First-principles data

Li2NaF3 in P2/m
functional: r²SCAN
electron effective mass m*: 0.72 mₑ

Cu5Ni2 in R-3m, -1.2% biaxial strain parallel to (0001)
functional: SevenNet-0 (machine-learned potential)
cell volume per atom: 11.2 Å³/atom

ordered Ba0.5Sr0.5ZrO3 in P4/mmm, +0.75% biaxial strain parallel to (001)
functional: PBEsol
lattice parameter a: 4.189 Å
unit cell dimension c: 8.284 Å
mass density: 5.751 g/cm3
average nearest-neighbor distance: 2.248 Å
min. Sr–1NN distance: 2.908 Å
d_max from Sr to its first coordination shell: 2.962 Å

GaAgTe2 in I-42d
functional: r²SCAN
cell volume per atom: 30.5 Å³/atom
expt.: volume = 29.51 Å³/atom (diffraction)

rhombohedral GeSe in R3m, -1% biaxial strain in the (0001) plane
functional: PW91
calculated smallest direct gap: 0.318 eV
expt.: unstrained GeSe (Pnma): smallest direct gap = 1.15 eV (single crystal, room-temperature absorption)

ordered Rb0.5Li0.5NbO3 in R3
functional: PBE
remark: doubtful
electron effective mass m*: 2.18 mₑ

rock-salt InAs in Fm-3m
functional: PET-OMAD-S (machine-learned potential)
cell volume per atom: 22.6 Å³/atom
expt.: InAs (F-43m): volume = 27.79 Å³/atom (diffraction)

Bi2Te2Se, sheet
functional: LDA
CBM depth below vacuum: 4.75 eV

Zr2S3Se in P3m1
functional: r2SCAN+rVV10
electron effective mass m*: 0.66 mₑ

Ni in Fm-3m
functional: revPBE
bulk modulus B0: 182 GPa
expt.: bulk modulus = 186 GPa (fcc)

TiCrAlC in P3m1, at 6 GPa
functional: PBE
DOS near EF (about ±0.4 eV): 0.600 states/eV per atom

Al2CdPdLi4 in R3m
functional: PET-OMAD-S (machine-learned potential)
min. optical phonon freq. at Γ (imag. as negative): 77.80 cm⁻¹

MnRhS4 in P2_1/c
functional: LDA
remark: doubtful
DOS near EF (about ±0.4 eV): 0.181 states/eV per atom

Pb2Na5O6 in P-31m
functional: LDA
DOS near EF (about ±0.4 eV): 0.124 states/eV per atom

Cr6Ca2P5 in I4/mmm
functional: PBE
formation enthalpy: -0.53 eV/atom

ordered Hf0.5Zr0.5Mo2N3 in C2/m
functional: PBEsol
Mo-site bond length averaged over the 6 nearest neighbours: 2.223 Å